| Formula | Space group | System | Theory | V/N [Å³/atom] | lab value |
|---|---|---|---|---|---|
| cobalt orthovanadate (Co3V2O8) | Cmce | - | r2SCAN+U+rVV10 | 10.9 | volume = 11.07 Å³/atom (diffraction) |
| strontium zirconium selenide (SrZrSe3) | Pnma | - | DFT (r2SCAN) | 26.2 | - |
| SrMn2O4 | Ama2 | - | r2SCAN+rVV10 | 11.5 | - |
| cadmium telluride (CdTe) | - | - | r2SCAN+D4 | 34.8 | volume = 34.01 Å³/atom (diffraction) |
| MoSi2O5(PO4) | Ccc2 | - | r2SCAN+U | 12.9 | - |
| KNbO6SrTc | F-43m | - | hybrid DFT (HSE06) | 12.5 | - |
| stannite Cu2CdSnS4 | I-42m | - | DFT-PBE | 21.8 | - |
| F3FeH4N | P-4m2 | - | r2SCAN+rVV10 | 7.9 | - |
| Eu-Pt-Ga compound EuPtGa | Pnma | - | DFT-PBE | 21.1 | - |
| Bi(BF4)F2 | P-42m | - | DFT (r2SCAN) | 15.9 | - |
| AgUF6 | P42/m | - | DFT-PBEsol | 14.8 | - |
| SrB3O5Cl | P-421m | - | DFT (r2SCAN) | 13.1 | - |
| CdI2-type germanium diiodide | P-3m1 | NSP calculation | r2SCAN+D4 | 36.2 | GeI2 (P-6m2): volume = 32.94 Å³/atom (diffraction) |
| α-BaCu2Se2 | - | NSP calculation | DFT (r2SCAN) | 21.7 | BaCu2Se2 (Pnma): volume = 21.78 Å³/atom (diffraction) |
| CsCdAlTe3 | C2221 | - | DFT (r2SCAN) | 39.8 | - |
| BiCuS2 | Pnma | - | HSEsol | 21.3 | volume = 21.85 Å³/atom (diffraction) |
| plutonium tetrafluoride (PuF4) | Ccc2 | - | DFT (r2SCAN) | 13.1 | - |
| rubidium ruthenium oxide (Rb3RuO4) | I-42m | - | DFT (r2SCAN) | 21.4 | - |
| CuAu(SeO3)2 | P21/c | - | DFT (r2SCAN) | 13.3 | - |
| GaHCl2 | C2/c | - | r2SCAN+D4 | 22.3 | volume = 22.85 Å³/atom (143 K, diffraction) |
| strontium copper selenide (SrCu2Se2) | Pnnm | - | HSE06+D3 | 20.8 | - |
| LiFe2F6 | P1 | - | r2SCAN+U | 11.4 | LiFe2F6 (P42nm): volume = 11.34 Å³/atom (diffraction) |
| radium actinium niobium oxide (Ra2AcNbO6) | I4/m | - | r2SCANh | 17.2 | - |
| Na-Pd-Sn compound Na2Pd2Sn | P-3m1 | - | DFT (r2SCAN) | 20.8 | - |
| rubidium lead sulfide (Rb2Pb2S3) | C2/c | - | r2SCAN+rVV10 | 33.8 | - |
| TmPtCu3In | R3m | - | DFT (r2SCAN) | 15.8 | - |
| LaAuBi2 | P4/nmm | - | r2SCAN+rVV10 | 27.6 | - |
| potassium copper arsenide (KCu4As2) | R-3m | - | DFT (r2SCAN) | 17.8 | - |
| TlCaF3 | Pm-3m | - | hybrid DFT (HSE06) | 18.0 | - |
| BaMg(SO4)2 | P-3 | - | DFT (r2SCAN) | 13.5 | - |
| cesium tetrabromopalladate(II) (Cs2PdBr4) | I4/mmm | NSP calculation | r2SCAN+rVV10 | 40.8 | - |
| proustite silver thioarsenite | - | - | DFT-PBE | 22.8 | volume = 20.98 Å³/atom (diffraction) |